First-principles data

trigonal V₂SeBr₂ (space group P3̄m1, trigonal) | r2SCAN+rVV10 | net magnetization: 0.00 Bohr magnetons per atom
orthorhombic Cs₂CrO₃ (space group Cmce, orthorhombic) | r2SCAN+U | crystal density: 4.66 g/cm^3 | decomposition energy (negative if stable): 33 meV atom⁻¹
K4H2O (space group R-3m) | HSE | theoretical energy band gap: 3.59 eV
ZnS2O7 (space group C2) | HSE | theoretical minimum vertical gap between the valence and conduction bands: 6.94 eV | crystal density: 2.50 g/cm^3 | decomposition energy (negative if stable): 38 meV atom⁻¹
KAgSe (space group Cmcm) | GGA-PBE | V/N: 39.9 Å3/atom; vs experiment: KAgSe (P4/nmm): volume 25.84 Å³/atom (diffraction)
rhombohedral Bi₄Te₃Se₃ (space group R3̄m, rhombohedral) | HSE | theoretical minimum vertical gap between the valence and conduction bands: 1.07 eV
orthorhombic Sc₄B₅C₃ (space group Pmm2, orthorhombic) | GGA-PBE | V/N: 9.2 Å3/atom
MnTiO₃-II | r2SCAN+rVV10, at 0 K, by one route | spontaneous polarization: 95.6 μC/cm2
tetragonal K₂LaNbO₄(O₂) (space group P4̄2₁m, tetragonal) | r²SCAN | crystal density: 4.15 g/cm^3 | decomposition energy (negative if stable): 65 meV atom⁻¹ | cohesive energy of the solid: 5.46 eV per atom
triclinic Sr₂CoTcO₆ (space group P1̄, triclinic) | r2SCAN+U | formation energy per atom: -2.33 eV per atom
CuAlS2 (space group P21/c) | r²SCAN | V/N: 17.2 Å3/atom; vs experiment: CuAlS2 (I-42d): volume 18.57 Å³/atom (diffraction)
Fe8N7 (space group F-43m) | r²SCAN | highest magnetic moment on any atom: 3.16 Bohr magnetons | μ0M: 0.00 T | modulus of the electron spin polarization P(EF): 0.0 % | energy of the lowest non-ferromagnetic order relative to the ferromagnetic state: -133.2 meV per magnetic atom
tetragonal Ni₂MnIn (space group I4/mmm, tetragonal) | r²SCAN | bulk modulus B0: 141 GPa
Rb3SbTe4 (space group I-43m) | r2SCAN+rVV10 | formation energy per atom: -0.81 eV per atom
SrCoGe2O6 (space group R3), u: 8.0, double counting: following, kelvin: 600 | PBEsol+DMFT at 600 K with U = 8 eV | DMFT magnetic-ion character of the band-edge states (lesser of the two edge values, 0 if there is no gap or a broad band defines it): 0.0 %
trigonal BaMgTi₂O₆ (space group P3̄1m, trigonal) | r²SCAN | crystal density: 4.12 g/cm^3 | decomposition energy (negative if stable): 91 meV atom⁻¹ | cohesive energy of the solid: 6.25 eV per atom
monoclinic Ba₂SrSi₃O₉ (space group C2/c, monoclinic) | r²SCAN | net magnetization: 0.00 Bohr magnetons per atom
tetragonal SrPtSbF (space group P4/nmm, tetragonal) | r²SCAN | V/N: 21.1 Å3/atom
rhombohedral LiLa₂TaO₆ (space group R3̄, rhombohedral) | HSE | net magnetization: 0.00 Bohr magnetons per atom
monoclinic CaLa₂GeO₆ (space group P2₁/c, monoclinic) | GGA-PBE | net magnetization: 0.00 Bohr magnetons per atom
cubic K₂SiH₆ | DD-r2SCANH | offset of the lowest direct gap above the band gap computed with DD-r²SCANH: 0.49 eV
orthorhombic CeV₂O₇ (space group Cmc2₁, orthorhombic) | r²SCAN | theoretical energy band gap: 1.70 eV
rhombohedral ScInS₂ (space group R3̄m, rhombohedral) | r²SCAN | V/N: 22.7 Å3/atom
trigonal ReMn₃H₂ (space group P3̄m1, trigonal) | GGA-PBE | V/N: 8.5 Å3/atom
cubic Ce₂Ni₂₁B₆ (space group Fm3̄m, cubic) | r²SCAN | net magnetization: 0.00 Bohr magnetons per atom
tetragonal Sr₂FeTaO₆ (space group I4/m, tetragonal) | r2SCAN+U | net magnetization: 0.00 Bohr magnetons per atom
tetragonal La₂V₂O₃Te₂ (space group I4/mmm, tetragonal) | r²SCAN | net magnetization: 0.00 Bohr magnetons per atom
hexagonal Co₄NiRu (space group P6̄, hexagonal) | r²SCAN | net magnetization: 1.49 Bohr magnetons per atom
hexagonal TiCuGe (space group P6₃/mmc, hexagonal) | r²SCAN | formation energy per atom: -0.41 eV per atom
orthorhombic NbCoC (space group Pnma, orthorhombic) | r²SCAN | net magnetization: 0.00 Bohr magnetons per atom
La2Ni5B4 (space group C2/m) | GGA-PBE | V/N: 12.9 Å3/atom; vs experiment: volume 12.73 Å³/atom (diffraction)
orthorhombic Sr₂CoMnO₅ (space group Ima2, orthorhombic) | r2SCAN+U | theoretical minimum vertical gap between the valence and conduction bands: 1.27 eV